r2SCANh run on NaNbO3 (R-3c) (remark: without LO-TO splitting) finished: highest zone-center phonon frequency = 828 cm⁻¹
DFT (r2SCAN) run on TiGeO₄ (Pmmm) (remark: without LO-TO splitting) finished: highest zone-center phonon frequency = 847 cm⁻¹
r2SCAN+U run on WMoO6 (P-1) (remark: without LO-TO splitting) finished: highest zone-center phonon frequency = 1051 cm⁻¹
r2SCAN+U run on La4Gd4Cu4ZrTiO20 (P-1) (remark: without LO-TO splitting) finished: highest zone-center phonon frequency = 764 cm⁻¹
DFT (r2SCAN) run on Li₂O (I4₁/amd) (remark: without LO-TO splitting) finished: highest zone-center phonon frequency = 680 cm⁻¹ [lab value: Li2O (antifluorite, Fm-3m): highest zone-centre phonon = 520 cm⁻¹ (powder, Raman spectroscopy)]
DFT (r2SCAN) run on La₂B₈O₁₅ (P2/c) (remark: without LO-TO splitting) finished: highest zone-center phonon frequency = 1288 cm⁻¹
HSEsol run on Li₄MgPtS₄ (C2/m) (remark: without LO-TO splitting) finished: highest zone-center phonon frequency = 484 cm⁻¹
r2SCAN+rVV10 run on ordered InAs₀.₇₅P₀.₂₅ (Pmm2) (remark: without LO-TO splitting) finished: highest zone-center phonon frequency = 312 cm⁻¹
DFT (r2SCAN) run on BiGaO₃ (Pmc2₁) (remark: without LO-TO splitting) finished: highest zone-center phonon frequency = 691 cm⁻¹
DFT (r2SCAN) run on Ca₅(BO₃)₃F (Cm) (remark: without LO-TO splitting) finished: highest zone-center phonon frequency = 1341 cm⁻¹
DFT (r2SCAN) run on Ba₃Sc₂IrO₉ (P-3m1) (remark: without LO-TO splitting) finished: highest zone-center phonon frequency = 782 cm⁻¹
r2SCAN+D4 run on BiAsO₃ (Pnn2) (remark: without LO-TO splitting) finished: highest zone-center phonon frequency = 741 cm⁻¹
DFT (r2SCAN) run on CaTiSiF₂ (P3m1) (remark: without LO-TO splitting) finished: highest zone-center phonon frequency = 371 cm⁻¹
DFT (r2SCAN) run on Ta2MoO6 (P42/mnm) (remark: without LO-TO splitting) finished: highest zone-center phonon frequency = 847 cm⁻¹
hybrid DFT (HSE06) run on Ti₅WO₁₃ (P-1) (remark: without LO-TO splitting) finished: highest zone-center phonon frequency = 996 cm⁻¹
DFT (r2SCAN) run on WSiO₅ (Pnma) (remark: without LO-TO splitting) finished: highest zone-center phonon frequency = 1173 cm⁻¹
r2SCAN0 run on Rb₃Ba₂WReSiO₁₂ (P-1) (remark: without LO-TO splitting) finished: highest zone-center phonon frequency = 1057 cm⁻¹
DFT (r2SCAN) run on ZnAl₃GeN₅ (P2₁) (remark: without LO-TO splitting) finished: highest zone-center phonon frequency = 888 cm⁻¹
DFT (r2SCAN) run on MgSi₂O₅ (P2/c) (remark: without LO-TO splitting) finished: highest zone-center phonon frequency = 1209 cm⁻¹
DFT (r2SCAN) run on ordered K₀.₅Na₀.₅NbO₃ (R3) (remark: without LO-TO splitting) finished: highest zone-center phonon frequency = 921 cm⁻¹
r2SCANh run on LiZnTaO₄ (Imma) (remark: without LO-TO splitting) finished: highest zone-center phonon frequency = 790 cm⁻¹
DFT (r2SCAN) run on SiO2 (Pm) (remark: without LO-TO splitting) finished: highest zone-center phonon frequency = 1267 cm⁻¹ [lab value: SiO2 (P42/mnm): highest zone-centre phonon = 966.2 cm⁻¹ (Raman)]
DFT (r2SCAN) run on BaNb₂O₆ (Cm) (remark: without LO-TO splitting) finished: highest zone-center phonon frequency = 900 cm⁻¹
DFT (r2SCAN) run on La₁₇Sc₁₅O₄₈ (P-1) (remark: without LO-TO splitting) finished: highest zone-center phonon frequency = 670 cm⁻¹